Calculated properties

C2Cl4N3P (space group Cmcm), at 2 GPa
functional: HSE06+D3
volume per atom: 17.8 Å3/atom

SrPbSn2O6 (space group I-42m), +3% biaxial strain in the (100) plane
functional: PBEsol
volume per atom: 13.8 Å3/atom

tetragonal Ge1 In4 Sb2 Te1 (space group I-42m, No. 121)
functional: r2SCAN
volume per atom: 34.0 Å3/atom

trigonal S3 Sr1 Y2 (space group P-3m1, No. 164), P-3m1 ordering, 17% unlike pairs
functional: PBEsol
volume per atom: 22.0 Å3/atom

ceria (CeO2) (space group Fm-3m)
functional: r2SCAN
volume per atom: 13.4 Å3/atom
experiment: volume 13.18 Å³/atom (298 K, diffraction)

tetragonal Fe2 K1 S2 (space group I4/mmm, No. 139)
functional: HSE06
volume per atom: 16.7 Å3/atom

tetragonal Fe1 Ge2 Sc2 Zn4 (space group I4/mmm, No. 139)
functional: HISS
remark: doubtful
volume per atom: 17.3 Å3/atom

PtCu15 (space group P-6m2)
functional: PET-OMAD-S (machine-learned potential)
volume per atom: 11.6 Å3/atom